Simulation summary

[r2SCAN] cristobalite-type BAsO4 in I-4, neutral B vacancy, 30-atom cell: mean outward shift of the defect site's first shell of neighbours = -0.086 Å, largest shift of a host atom = 0.709 Å
[HSE06] orthorhombic tridymite (silicon dioxide) in No. 20: calculated smallest direct gap = 7.312 eV [lab value: SiO2 (P42/mnm): optical gap 8.75 eV (single crystal, 290 K, optical absorption threshold)]
[PBEsol+D3(BJ)] (11-20)-oriented trigonal GaAl₂As₂P surface in No. 156, 5.9 Å film: electron affinity = 5.01 eV
[PBE+D3(BJ)] trigonal bismuth tribromide in No. 162, sheet, 1 layer: ionization potential = 7.18 eV
[AM05] orthorhombic SnGe₃ in No. 42, As dopant on a Sn site, 1 in 8 (remark: doubtful: it includes the strain energy of another functional's geometry): substitution energy = 0.34 eV
[LDA] 1T-SnSSe, neutral Sn self-interstitial, under +0.8% of biaxial strain in the (0001) plane, 27-atom cell, from the pure elements (remark: doubtful: it includes the strain energy of another functional's geometry): formation energy = 0.29 eV
[PBEsol] (1 0 0)-oriented orthorhombic SnGeO₄ surface in No. 31, 9.2 Å film: mean distance to the nearest neighbour = 1.893 Å, distance between the film's outermost nuclei = 8.276 Å, shortest distance between two atoms = 1.771 Å
[Stillinger-Weber (force field)] monoclinic Hg₃Cd₂SeTe₄ in No. 8: volume = 32.6 Å³ per atom
[MS2] 3C-SiC in F-43m, (110) surface, 9.3 Å film, hydrogen-capped: ionization potential = 5.33 eV
[PBEsol] alpha-tungstic oxide in No. 129: lattice constant a = 5.332 Å, lattice constant c = 3.924 Å [lab value: a = 5.25, c = 3.915 Å (α (tetragonal), phase stable 720 to 900 C)]
[PBE] HfSSe in P3m1, sheet, 5 layers (remark: doubtful): ionization potential = 5.99 eV
[r2SCAN] tetragonal BaSrRuSnO₆ in No. 82 (remark: doubtful: it includes the strain energy of another functional's geometry): energy of mixing from Sr2RuSnO6 and Ba2RuSnO6 in the I4/m structure = 9.838 meV/atom
[PBEsol] trigonal InAl₅N₆ in No. 156, Si dopant on an Al site (site 3 of 5), 1 in 20: lattice constant a = 3.167 Å, lattice constant c = 15.50 Å, mean distance from the doped site to its 4 nearest neighbours = 1.805 Å, change in volume per atom = -0.183 %
[PBEsol] trigonal ZrTa₅C₆ in No. 164, B dopant on a C site (site 3 of 3), 16.7% B: density of states within about 0.4 eV of the Fermi level = 0.308 states/eV per atom
[HSE06@PBE] monoclinic Ir₂SbAsS₂ in No. 4: calculated smallest direct gap = 2.368 eV
[PBEsol] cubic strontium chloride, neutral interstitial H, 24-atom cell, Sr-rich: formation energy = 2.22 eV
[LDA] (0 1 0)-oriented marcasite-type nickel diarsenide surface, 14.4 Å film: work function = 5.08 eV
[MACE-MPA-0+D3(BJ) (machine-learned potential)] In2Ga2TeS3 in R3m (remark: doubtful: the cell is unstable against strain in DFT): shear modulus (Hill average) = 17.60 GPa, Young's modulus (Hill average) = 43.91 GPa, elastic constant C11 = 59.65 GPa, elastic constant C12 = 21.55 GPa, elastic constant C13 = 10.66 GPa, elastic constant C33 = 57.02 GPa
[PBE] MnCoB2 in Pmn21, (100) surface, 7.6 Å film: surface energy = 2.94 J/m²
[PBEsol] rhombohedral In₂ScAlO₆ in No. 146: density = 5.825 g/cm³, mean distance to the nearest neighbour = 1.989 Å, lattice constant a = 5.295 Å, lattice constant c = 14.01 Å, mean distance from In to its 6 nearest neighbours = 2.189 Å
[PBE+D3(BJ)] monoclinic Sn₄S₃Se₂Te₃ in No. 6, Br dopant on a Se site (site 1 of 2), 1 in 4: lattice constant a = 6.726 Å, lattice constant b = 3.900 Å, lattice constant c = 12.34 Å, mean distance from the doped site to its 3 nearest neighbours = 2.943 Å, change in volume per atom = 1.724 %
[PET-OMAD-S (machine-learned potential)] tetragonal molybdenum disilicide, Ga dopant on a Si site, 1 in 18: substitution energy = 0.55 eV
[PBEsol] rhombohedral ZnCdGaAl₃O₈ in No. 160, neutral interstitial F, 28-atom cell, from the pure elements: formation energy = 1.43 eV
[PBEsol] rhombohedral SrZrO₂ in No. 160: elastic constant C33 = 99.38 GPa, elastic constant C44 = 30.16 GPa, Poisson's ratio (Hill average) = 0.299, longitudinal speed of sound in a polycrystal = 5.100 km/s, transverse speed of sound in a polycrystal = 2.729 km/s, elastic Debye temperature = 342.0 K